Computed values

CO2 in #136, pressurized to 1 GPa; LDA (remark: without LO-TO splitting); maximum zone-center phonon frequency (no LO-TO splitting) 2442 cm^-1 [measured: CO2 (alpha-CO2 (cubic), Pa-3): highest zone-centre phonon = 2344 cm⁻¹ (film, 65 K, infrared transmission spectroscopy)]
Co2Pt2Cu3 in #12; EAM (force field) (remark: without LO-TO splitting); maximum zone-center phonon frequency (no LO-TO splitting) 269 cm^-1
Ba4AsO6 in #167; MACE-MPA-0 (machine-learned potential) (remark: without LO-TO splitting); maximum zone-center phonon frequency (no LO-TO splitting) 400 cm^-1
Ga4AlSb5 in #8; GGA-PBEsol (remark: doubtful: it relaxed to a cell whose proportions differ from the given one's by over 8%; without LO-TO splitting); maximum zone-center phonon frequency (no LO-TO splitting) 322 cm^-1
L21 UNi2In, (001) biaxial strain, ε = +1.2%; GGA-PBEsol (remark: without LO-TO splitting); maximum zone-center phonon frequency (no LO-TO splitting) 163 cm^-1
AgSbS16F6 in #15; HSE06+D3(BJ) (remark: without LO-TO splitting); maximum zone-center phonon frequency (no LO-TO splitting) 658 cm^-1
C6H9N3Te2 in P21; PET-MAD-S 1.6+D3(BJ) (machine-learned potential) (remark: without LO-TO splitting); maximum zone-center phonon frequency (no LO-TO splitting) 3365 cm^-1
Zr3TaIn2C2 in P3m1; GGA-PBEsol (remark: without LO-TO splitting); maximum zone-center phonon frequency (no LO-TO splitting) 614 cm^-1